DFT results

* skippenite (Bi2Se2Te) (R-3m), sheet, 3 layers: PBE+D3(BJ) calculated smallest direct gap 0.646 eV; vs observed: bulk Bi2Se2Te (alloy, R-3m): band gap = 0.25 eV (ARPES at 10-80 K)
* SnSi2Ge3 (I-4m2), (100) face, 6.1 Å thick hydrogen-passivated film: HSE06@PBE calculated smallest direct gap 1.675 eV
* BAs (boron arsenide) (P-6m2), two-dimensional (2D) nanosheet, 4L: HSE06@PBE calculated smallest direct gap 1.013 eV; vs observed: bulk BAs (F-43m): smallest direct gap = 4.12 eV (298 K, ellipsometry)
* zinc-blende gallium arsenide, (110) face, slab thickness = 8.2 Å: HSE06@PBE calculated smallest direct gap 1.742 eV; vs observed: bulk GaAs (sphalerite, F-43m): band gap = 1.43 eV (at Γ)
* MoWS4 (C2/m), two-dimensional (2D) nanosheet, 1L nanosheet: DFT-HSE06 calculated smallest direct gap 2.325 eV; vs observed: bulk Mo0.5W0.5S2 (alloy, P63/mmc): smallest direct gap = 1.86 eV (300 K, A exciton transition energy, exciton binding not added)
* rock-salt strontium oxide (Fm-3m), (001) face, slab thickness = 13.0 Å: HSE06@PBE calculated smallest direct gap 3.810 eV; vs observed: bulk SrO (NaCl structure, Fm-3m): smallest direct gap = 5.79 eV (2 K, at X)
* wurtzite magnesium oxide (P63mc), (10-10) face, slab thickness = 8.6 Å: DFT-HSE06 calculated smallest direct gap 4.484 eV; vs observed: bulk MgO (Fm-3m): band gap = 7.77 eV
* WMoSeTe3 (Pm), two-dimensional (2D) nanosheet, 3L: PBE0@PBE calculated smallest direct gap 1.808 eV
* InGa2AlSb4 (P3m1), (11-20) surface, 4.4 Å film: DFT (LDA) calculated smallest direct gap 1.340 eV
* GeSiO4 (Pmn21), (100) face, slab thickness = 5.6 Å: DFT-PBEsol calculated smallest direct gap 2.817 eV
* BiInO3 (bismuth indate) (Pnma), (100) face, slab thickness = 12.2 Å: DFT-PBEsol calculated smallest direct gap 1.769 eV
* MgZn4S5 (R3m), (11-20) surface, 5.8 Å film: HSEsol calculated smallest direct gap 3.810 eV